Simulation summary

| Compound | Space group | System | Functional | Remark | Volume [Å^3/atom] | lab value |
|---|---|---|---|---|---|---|
| Hf2CSn MAX phase | - | - | PET-MAD-S 1.6 (machine-learned potential) | - | 17.3 | - |
| Hf3Zr2TiN6 | C2/m | +3.6% uniaxial strain along [001] | DFT (r2SCAN) | - | 11.6 | - |
| Co2Au | I4/mmm | - | DFT (PBE) | - | 13.4 | - |
| Ca3NP | Pm-3m | - | DFT (PBEsol) | - | 20.4 | volume 21.16 Å³/atom (diffraction) |
| Zr2Ti3N5 | C2/m | +2% uniaxial strain along [001] | DFT (PBEsol) | - | 10.5 | - |
| PbSi3C2Ge2 | Cm | -0.5% biaxial strain in the (001) plane | DFT (PBEsol) | - | 17.7 | - |
| Al3BN4 | P3m1 | - | PET-OMat-S (machine-learned potential) | - | 9.5 | - |
| WNbS2Se2 | P3m1 | +0.8% biaxial strain in the (0001) plane | PBE+D3(BJ) | - | 19.5 | - |
| LaAl3O6 | R3 | - | MACE-MPA-0 (machine-learned potential) | - | 10.3 | - |
| fluorite-type PtAl2 | Fm-3m | - | PET-OMat-S (machine-learned potential) | - | 17.6 | volume 17.20 Å³/atom (diffraction) |
| wurtzite GaAs | P63mc | - | LAK | - | 23.9 | GaAs (F-43m): volume 22.59 Å³/atom (diffraction) |
| Fe3CoNi8 | P2/m | +1.5% biaxial strain in the (010) plane | MACE-MPA-0 (machine-learned potential) | - | 11.3 | - |
| CaHBr | P4/nmm | +2% biaxial strain in the (001) plane | revPBE+D3(BJ) | - | 18.4 | unstrained CaHBr (P4/nmm): volume 19.62 Å³/atom (diffraction) |
| WRe | Pm-3m | at 16 GPa | DFT (LDA) | - | 14.4 | - |
| Ag2FBr | P4/nmm | - | DFT (PBE) | doubtful | 21.2 | - |
| Ge15Si | P3m1 | -2.4% biaxial strain in the (0001) plane | DFT (PBE) | - | 22.8 | - |
| CdB2ZrO6 | R-3 | +1% biaxial strain in the (0001) plane | DFT (PBEsol) | - | 10.9 | - |
| fcc Cu | - | - | WC | - | 11.3 | volume 11.79 Å³/atom (293 K, diffraction) |
| InGaAlN3 | P3m1 | +1.2% uniaxial strain along [0001] | MACE-MPA-0 (machine-learned potential) | - | 12.7 | - |
| Ta3NbC2N2 | P3m1 | +2% uniaxial strain along [0001] | PET-OMat-S (machine-learned potential) | - | 13.8 | - |
| W4MoN5 | Cm | +2% uniaxial strain along [100] | PET-MAD-S 1.6 (machine-learned potential) | - | 10.2 | - |
| Co2NiSi6 | I4/mmm | - | GFN1-xTB (tight binding) | - | 14.0 | - |
| Li2AsTaO6 | R3 | - | MACE-MPA-0+D3(BJ) (machine-learned potential) | - | 10.4 | - |
| PdRuSi | P-62m | - | MACE-MPA-0 (machine-learned potential) | - | 14.0 | - |